Simulation summary

Q: What does PBE give for Pt2Si (I4/mmm) (-0.5% biaxial strain in the (001) plane)?
A: The volume is 15.9 Å³ per atom.
In experiments on unstrained Pt2Si (I4/mmm), the volume is 15.49 Å³/atom (diffraction).

Task: estimate the LDA result for NiCu3 (No. 123).
Answer: volume 10.7 Å³ per atom

Task: estimate the PBEsol result for NaPCO (No. 160).
Answer: volume 21.3 Å³ per atom

Task: estimate the PBE result for BaAg2S2 (No. 139).
Answer: volume 23.4 Å³ per atom
As measured, BaAg2S2 (P-3m1) has a volume of 23.97 Å³/atom (diffraction).